Computed values

At the r²SCAN level, η-manganese(II) nitride (001) shows a work function φ of 3.42 eV. According to r2SCAN+rVV10, Cr2Sn2S5 (space group P2/c) has a density ρ of 4.45 g/cc, an energy relative to competing phases of 42 meV/atom and an atomisation energy per atom of 4.09 eV atom⁻¹. At the r²SCAN level, NaCaP (space group P4/nmm) shows a volume per atom of 22.9 Å³ per atom. According to r²SCAN, ScFe2GeC (space group Cmcm) has a volume per atom of 13.1 Å³ per atom. According to r²SCAN, Ni2Mo3N6 (space group P63/mcm) has a density ρ of 7.43 g/cc, an energy relative to competing phases of 87 meV/atom, an atomisation energy per atom of 5.27 eV atom⁻¹ and a N(E_F) of 0.14 per eV per atom. At the r²SCAN level, KF (potassium fluoride) (space group Amm2) shows a calculated minimum direct band gap of 4.88 eV. When KF (rocksalt, Fm-3m) is measured, the band gap is 10.7 eV. According to r²SCAN, Li6NI3 (space group Fm-3m) has a volume per atom of 21.8 Å³ per atom. At the r2SCAN+U level, BaZnFeF7 (space group P21/c) shows a density ρ of 4.93 g/cc and an energy relative to competing phases of -5 meV/atom. According to r²SCAN, HoGaAl (space group Cmcm) (spin polarization neglected) has an enthalpy of formation of -0.63 eV atom⁻¹. At the r²SCAN level, CsTe3I (space group P4/nmm) shows a magnetic moment per atom of 0.00 μB per atom. At the r²SCAN level, TaIrSi (space group Pnma) shows a volume per atom of 14.7 Å³ per atom. Measurements on it find a volume of 14.64 Å³/atom (diffraction). According to r²SCAN, Er3Co4Ga4 (space group I-43m) (remark: 4f moments left out) has a magnetic moment per atom of 0.00 μB per atom. According to r²SCAN, SrNi5P3 (113) (space group Cmcm) (spin polarization neglected) has a surface energy γ of 1.32 J/m². At the r2SCAN+U level, Cu15CoFe2Sc18O39 (space group P-62m) shows a volume per atom of 12.5 Å³ per atom. At the r2SCAN+U level, AgTiO2 (space group Pmmn) shows an enthalpy of formation of -2.40 eV atom⁻¹. At the r2SCAN+U level, Ti3O5 (trititanium pentoxide) (space group P21/c) shows a bulk elastic modulus of 192 GPa.